Compound & Space group & Case & lab value & Method & Remark & Result \\
\hline
RbKMg$_2$H$_6$ & P4/mmm & neutral H vacancy (site 2 of 3), 40-atom simulation cell & - & HSE06 & - & theoretical widest gap near the Fermi level 2.164 eV; theoretical gap between filled and empty levels 0.993 eV; net spin moment of the cell 1 μB; largest spin moment on one atom 0.035 μB \\
CdAs$_2$ & I4$_1$22 & Li-for-Cd substitution, on 1 of 8 sublattice sites & undoped CdAs2 (I4122): band gap = 1.0 eV (approximate value, crystalline) & HSE06 & - & theoretical widest gap near the Fermi level 1.115 eV; theoretical gap between filled and empty levels 0.000 eV \\
scheelite-type SrMoO4 & I41/a & Sc substituting for Sr, 1 in 4 & - & r²SCAN & - & theoretical widest gap near the Fermi level 3.181 eV; theoretical gap between filled and empty levels 0.000 eV \\
Zr$_2$TiSnS$_8$ & P2/m & - & - & PBEsol0 & - & theoretical widest gap near the Fermi level 1.148 eV; theoretical gap between filled and empty levels 1.148 eV \\
K$_5$PdO$_2$Br & P4/mmm & neutral Pd antisite on the Br site, 36-atom simulation cell & - & LDA & - & theoretical widest gap near the Fermi level 0.723 eV; theoretical gap between filled and empty levels 0.000 eV \\
Sr2SnO4 & Cmce & K substituting for Sr, 1 in 8 & undoped Sr2SnO4 (Cmce): optical gap = 4.6 eV (roughly, at an unstated temperature, by optical absorption) & LDA & - & theoretical widest gap near the Fermi level 2.541 eV; theoretical gap between filled and empty levels 0.075 eV \\
Cs$_2$Li$_2$HfSe$_4$ & C222 & neutral Li antisite on the Hf site, 36-atom simulation cell & - & HSE06 & - & theoretical widest gap near the Fermi level 1.926 eV; theoretical gap between filled and empty levels 0.774 eV; net spin moment of the cell 3 μB; largest spin moment on one atom 0.546 μB \\
Tl$_2$GeSe$_3$ & P-1 & - & band gap = 1.7 eV (triclinic) & PBEsol & - & theoretical widest gap near the Fermi level 0.812 eV; theoretical gap between filled and empty levels 0.812 eV \\
Ga4PAsSb2 & I-4 & N substituting for P, 1 in 4 & - & r²SCAN & - & theoretical widest gap near the Fermi level 0.413 eV; theoretical gap between filled and empty levels 0.413 eV \\
YLuO3 & Cm & - & - & HSE06 & - & theoretical widest gap near the Fermi level 5.687 eV; theoretical gap between filled and empty levels 5.687 eV \\
YSc4AlN6 & Pm & neutral Sc vacancy (site 2 of 4), 24-atom cell & - & r²SCAN & doubtful: the moment doesn't fit the electron count, so bands are partly filled on this k-mesh & theoretical widest gap near the Fermi level 0.891 eV; theoretical gap between filled and empty levels 0.000 eV \\
CdCN$_2$ & R-3m & Ru-for-Cd substitution, on 1 of 8 sublattice sites & - & TPSSh & - & theoretical widest gap near the Fermi level 1.969 eV; theoretical gap between filled and empty levels 1.969 eV \\
In$_4$Al$_3$N$_7$ & I-4m2 & - & - & LC-ωPBE & - & theoretical widest gap near the Fermi level 7.057 eV; theoretical gap between filled and empty levels 7.057 eV \\
Ag2ZnSnS4 & I-42m & Br substituting for S, 1 in 16 & - & DD-RSH-CAM & - & theoretical widest gap near the Fermi level 0.481 eV; theoretical gap between filled and empty levels 0.000 eV \\
MgZnSn$_2$As$_4$ & I-4 & Ga-for-Mg substitution, on 1 of 5 sublattice sites & - & HSE06 & - & theoretical widest gap near the Fermi level 0.750 eV; theoretical gap between filled and empty levels 0.000 eV \\
HfVSi$_2$O$_7$ & C2 & - & - & AK13 & - & theoretical widest gap near the Fermi level 2.640 eV; theoretical gap between filled and empty levels 2.640 eV \\
Ba2Zr3O8 & C2/m & Hf substituting for Zr (site 1 of 2), 1 in 6 & - & r2SCANh & - & theoretical widest gap near the Fermi level 5.330 eV; theoretical gap between filled and empty levels 5.330 eV \\
InGa$_3$P$_2$As$_2$ & P3m1 & neutral Ga antisite on the In site, 32-atom simulation cell & - & B3PW91 & - & theoretical widest gap near the Fermi level 1.740 eV; theoretical gap between filled and empty levels 1.740 eV \\
InGa3P3As & Amm2 & neutral P-on-In antisite, 32-atom cell & - & HSE06 & - & theoretical widest gap near the Fermi level 0.457 eV; theoretical gap between filled and empty levels 0.379 eV \\
MgP$_2$ & P4$_3$2$_1$2 & - & - & r2SCAN0 & - & theoretical widest gap near the Fermi level 2.952 eV; theoretical gap between filled and empty levels 2.952 eV \\
InGa$_4$Al$_3$Sb$_8$ & R3m & - & - & HSE06 & - & theoretical widest gap near the Fermi level 0.761 eV; theoretical gap between filled and empty levels 0.761 eV \\
ZnIn$_3$AsSe$_4$ & P1 & Ge-for-In substitution (site 2 of 3), on 1 of 12 sublattice sites & - & HSE06 & - & theoretical widest gap near the Fermi level 1.028 eV; theoretical gap between filled and empty levels 0.077 eV; net spin moment of the cell 0.999 μB; largest spin moment on one atom 0.150 μB \\
beta-Sr$_2$SiO$_4$ & - & Pd-for-Si substitution, on 1 of 4 sublattice sites & - & HSE06 & - & theoretical widest gap near the Fermi level 2.325 eV; theoretical gap between filled and empty levels 2.325 eV \\
Rb$_2$NaCrCl$_6$ & Fm-3m & - & - & r²SCAN & - & theoretical widest gap near the Fermi level 2.452 eV; theoretical gap between filled and empty levels 2.452 eV \\
Ba2TlNbO6 & R-3 & - & - & HSE06 & - & theoretical widest gap near the Fermi level 3.635 eV; theoretical gap between filled and empty levels 3.635 eV \\
MgAuF$_5$ & P-1 & - & - & MS0 & - & theoretical widest gap near the Fermi level 2.919 eV; theoretical gap between filled and empty levels 2.919 eV \\
InAl3N4 & P21 & neutral In-on-Al antisite (site 1 of 3), 32-atom cell & - & DD-PBE0 & - & theoretical widest gap near the Fermi level 4.105 eV; theoretical gap between filled and empty levels 4.105 eV \\
HgZn$_2$SSe$_2$ & I-4m2 & neutral Hg antisite on the Se site, 30-atom simulation cell & - & HSE06 & - & theoretical widest gap near the Fermi level 0.969 eV; theoretical gap between filled and empty levels 0.969 eV \\
HfSn$_3$S$_8$ & Pm & neutral S vacancy (site 4 of 8), 24-atom simulation cell & - & PBE0-1/3 & - & theoretical widest gap near the Fermi level 1.284 eV; theoretical gap between filled and empty levels 1.284 eV \\
RhPCl2 & - & sheet & - & HSE06 & - & theoretical widest gap near the Fermi level 3.202 eV; theoretical gap between filled and empty levels 3.202 eV \\
MgCd6ZnSe8 & P-42m & neutral Cd vacancy (site 2 of 3), 32-atom cell & - & HSE06 & - & theoretical widest gap near the Fermi level 1.306 eV; theoretical gap between filled and empty levels 0.000 eV; net spin moment of the cell 1.998 μB; largest spin moment on one atom 0.320 μB \\
YScCu$_2$Te$_4$ & P2/m & Cd-for-Y substitution, on 1 of 4 sublattice sites & - & HSE06 & - & theoretical widest gap near the Fermi level 0.713 eV; theoretical gap between filled and empty levels 0.000 eV \\